According to r2SCAN+rVV10, the point defect Pb_Hg in zinc-blende mercury(II) sulfide (1 in 16) has a calculated largest spacing between adjacent energy levels near the Fermi level of 0.450 eV and a calculated energy separation between the highest filled and lowest empty states of 0.450 eV. As measured, HgS (F-43m) has an optical gap of 0.54 eV (film, absorption edge from transmission and reflection).
At the r2SCAN+D3(BJ) level, a (100)-oriented orthorhombic Ga5P3Sb2 surface (Imm2, No. 44) (8.1 Å film) shows a surface energy γ of 0.80 J/m^2.